Calculations on SbTe3 (R3m) (at 2 GPa) with DFT (PBEsol) yield a mean atomic volume of 29 Å3/atom.
With PBE+U, we obtain for SrCo2As2O8 (P-1, #2) a mean atomic volume of 13 Å3/atom. As measured, it has a volume of 12.70 Å³/atom (diffraction).
Calculations on MgZnNF (P-6m2, #187) with DFT (PBE) yield a mean atomic volume of 12 Å3/atom.
Calculations on MnZnS2 (Cm, #8) ((010) biaxial strain, ε = -2%) with PET-OMat-S (machine-learned potential) yield a mean atomic volume of 21 Å3/atom.
With SevenNet-0 (machine-learned potential), we obtain for alpha-PbO2-type germania a mean atomic volume of 10 Å3/atom. When GeO2 (P42/mnm) is measured, the volume is 9.22 Å³/atom (diffraction).
Calculations on InGa3Se3S (P3m1, #156) ((0001) biaxial strain, ε = +0.8%) with PBE+D3(BJ) yield a mean atomic volume of 25 Å3/atom.
Calculations on AlGa3P4 (P-43m) with PET-MAD-S 1.6 (machine-learned potential) yield a mean atomic volume of 20 Å3/atom.
Calculations on LN (Amm2, #38) with DFT-LDA yield a mean atomic volume of 12 Å3/atom. Measurements on LiNbO3 (R3c) find a volume of 10.62 Å³/atom (293 K, diffraction).